With DFT (r2SCAN), we obtain for Nd6RhTe5(10-1) surface (C2/m) (remark: on (10−1), with the saddle 0.66 eV below the gas) a r2SCAN activation energy for H2O dissociation from the gas phase of 0.00 eV.

Calculations on Bi2Sb2Te3Se3 (R3m) with hybrid DFT (HSE06) yield a calculated lowest direct bandgap of 0.56 eV.

Calculations on rhombohedral BiFeO3(11-20) surface (R3c) (on: cation) with r²SCAN+U (remark: with the H2O split) yield an adsorption energy for H2O bound to a cationic metal or metalloid centre of -1.58 eV and an E_ads(CO) − E_ads(H2O) on a metal or metalloid ion of 1.15 eV.

With DFT (r2SCAN), we obtain for CoGa2Al6(0001) surface (P-62m) (spin-unpolarized) a work function φ of 4.22 eV.

With HSE06+D3, we obtain for SiS2 (P42/nmc) a ΔHf of -0.70 eV per atom. As measured, SiS2 (Ibam) has a formation enthalpy of -250 kJ/mol (298 K, thermochemical tables).

Calculations on Hg15Cd16CoO16Se16 (P1) with DFT (r2SCAN) yield a bulk modulus B0 of 62 GPa.

Calculations on Mg2IrSn (F-43m) with DFT (r2SCAN) yield a magnetization M of 0.00 μB/atom.

With the study of adsorption in HSE06+D4 (starting from r²SCAN's structures), we obtain for KCuO(110) surface (I4/mmm) a CO adsorption energy (HSE06+D4) of -1.23 eV.

Calculations on MgSn2O3 (Pnma) with a fit to the RPA's screening (on r²SCAN's bands) yield an inverse range of the dielectric screening of 1.24 Å⁻¹.

Calculations on CdSnO3 (Pnma) with G₀W₀@r²SCAN yield a calculated minimum direct gap minus fundamental gap from G0W0, excluding exciton binding of 0.00 eV.

With G₀W₀@r²SCAN, we obtain for Al4GeC4 (P63mc) a calculated Eg^QP (G₀W₀) of 1.80 eV.

Calculations on CaAg2Te2 (Pnma) with hybrid DFT (HSE06) yield a calculated lowest direct bandgap of 1.44 eV and a calculated Eg (with SOC) of 1.27 eV.

With hybrid DFT (HSE06), we obtain for Na2CdGeS4 (I-4) a cell volume per atom of 25.2 A^3/atom.

With DFT (r2SCAN), we obtain for Sc3TiN4(010) surface (Cmmm) a surface energy γ of 1.41 J/m².

Calculations on Heusler Fe2CrAl(110) surface with BEEF-vdW, on RPBE's structures yield a ΔE_ads of O* (DFT, BEEF-vdW) of -1.29 eV, a ΔE_ads of C* (DFT, BEEF-vdW) of 1.14 eV and an E_ads(C) − E_ads(O) (BEEF-vdW) of 2.44 eV.

Calculations on ZrTe5 (Cmcm) with r²SCAN+D4 yield a shear modulus of 11 GPa and a Young's modulus E of 29 GPa. Measurements on it find a Young's modulus of 110 GPa (orthorhombic, single crystal, 298 K, approximate value, flexural mode, vibrating reed).

With DFT (r2SCAN), we obtain for Y2Ir2Cu (Immm) a bulk modulus B0 of 131 GPa.

With r²SCAN+rVV10, we obtain for the (01-1) surface of Cu16Hg8AuSi7Te24S8 (P1) a surface energy γ of 0.49 J/m².

Calculations on CeCoGe (P4/nmm) with DFT (PBEsol) yield a magnetization M of 0.41 μB/atom.

Calculations on Cu2GeSe2S(001) surface (Cc) with DFT (r2SCAN) yield a surface energy γ of 0.38 J/m².

Calculations on Mn2FePb3(001) surface (Cmmm) with RPBE yield an Ead of H using RPBE of -0.61 eV, an Ead of N using RPBE of -0.57 eV and a hydrogen adsorption energy minus nitrogen adsorption energy calculated with the RPBE functional of -0.037 eV.

With DFT (r2SCAN), we obtain for HoPd2In7 (I4/mmm) a ΔHf of -0.51 eV per atom.

Calculations on BiInSe3 (Ama2) with rev-vdW-DF2 yield a cell volume per atom of 31.1 A^3/atom.

With DFT (r2SCAN), we obtain for a neutral nitrogen vacancy (V(N)) in Sr2TaN3 (C2/c) (N-rich) a defect formation energy of 3.75 eV.

With r²SCAN+DMFT on the frontier bands at 600 K, paramagnetic, we obtain for perovskite GdVO3 (bands: r2scan, kelvin: 600) a paramagnetic DMFT energy gap in a low-energy model of the frontier bands of 1.7 eV and a long-lived local moment along one axis from paramagnetic DMFT on the frontier bands of 2 μ_B.

Calculations on GeTe2 (Fdd2) with hybrid DFT (HSE06) yield a calculated Eg of 1.28 eV. Measurements on GeTe2 (phase not stated) find an optical gap of 0.84 eV (film, annealed at 60 °C, partly crystallised, Tauc plot).

With DFT (r2SCAN), we obtain for Ti3Ni4 (R-3) a bulk modulus B0 of 181 GPa.

With DFT (r2SCAN), we obtain for Mg2In5 (C2/c) a ΔHf of -0.05 eV per atom.

With hybrid DFT (HSE06), we obtain for KSbTeO6 (Imma) a ΔHf of -1.35 eV per atom.

With DFT (r2SCAN), we obtain for Cu2GaTe3 (Imm2) a cell volume per atom of 26.4 A^3/atom.

Calculations on CuNbO3F (P-1) with DFT (r2SCAN) yield a ΔHf of -2.29 eV per atom.

With a search for hops corrected in HSE06 (with a learned potential, which alone relaxed some or all structures), we obtain for NaInSi2O6 pyroxene (ion: Cu, by: interstitial, directions: 1) a HSE06-calculated migration energy Em of Cu_i along the easiest route of 1.025 eV.